{"compound": "monoclinic Co4GeSi3", "space_group": "Pm", "method": "r²SCAN+rVV10", "theoretical electronic band gap [eV]": 0.00}
{"compound": "orthorhombic MgLiN", "system": "-4.5% biaxial strain parallel to (100), zero out-of-plane strain", "method": "PBE0@PBE", "theoretical electronic band gap [eV]": 4.09, "lab value": "unstrained MgLiN (alloy, Fm-3m): band gap 3.2 eV (photoacoustic spectroscopy)"}
{"compound": "trigonal Mn2Sb2O5", "space_group": "P-3m1", "method": "DFT (PBEsol)", "theoretical electronic band gap [eV]": 0.00}
{"compound": "orthorhombic AlB3N3P", "space_group": "Pmm2", "method": "DFT-LDA", "theoretical electronic band gap [eV]": 1.36}